Cs2CrUO6(IO3)2 (P21/c): theory against experiment

Volume: lab: 18.48 Å³/atom (193 K, diffraction) | calculated: DFT-r2SCAN 18.94 Å³/atom